alpha-MoTe₂
functional: r2SCAN+rVV10
volume: 25.7 Å³/atom
observed: volume 24.96 Å³/atom (diffraction)

L12 Mg₃Sn
functional: DFT-r2SCAN
volume: 22.1 Å³/atom

RbCr₅Te₆Se₂ (space group C2/m, No. 12)
functional: DFT-r2SCAN
volume: 26.4 Å³/atom

GdPt₉ (space group Cmmm, No. 65)
functional: DFT-PBE
volume: 16.5 Å³/atom

Ca₂Mn₂NiAs₃ (space group P6₃/mmc, No. 194)
functional: DFT-r2SCAN
volume: 20.5 Å³/atom

RbIrTe₂ (space group R3̄m, No. 166)
functional: DFT-r2SCAN
volume: 29.5 Å³/atom

KCuTi₂S₄ (space group R3̄m, No. 166)
functional: DFT-r2SCAN
volume: 18.0 Å³/atom

NiAuGe2 (space group P-3m1)
functional: DFT-r2SCAN
volume: 16.2 Å³/atom

Li₂HfV₂O₅ (space group C2/m, No. 12)
functional: DFT-r2SCAN
volume: 9.6 Å³/atom

FeF₂ (space group P3̄1m, No. 162)
functional: r2SCAN+U+rVV10
volume: 11.9 Å³/atom
observed: FeF2 (P42/mnm): volume 12.17 Å³/atom (diffraction)

Ba2CaPoO6 (space group R-3)
functional: r2SCANh
volume: 15.7 Å³/atom

Mg₃B₂ (space group P6₃/mmc, No. 194)
functional: DFT-r2SCAN
volume: 14.5 Å³/atom

Mn₂NiCuAs₂ (space group P6̄2m, No. 189)
functional: DFT-r2SCAN
volume: 14.4 Å³/atom

BaLaAgCuO₄ (space group P4mm, No. 99)
functional: DFT-r2SCAN
volume: 16.4 Å³/atom

CsFeO2 (space group P212121)
functional: r2SCAN+U
volume: 18.7 Å³/atom

TlSc₂F₇ (space group Cmmm, No. 65)
functional: r2SCAN+rVV10
volume: 14.2 Å³/atom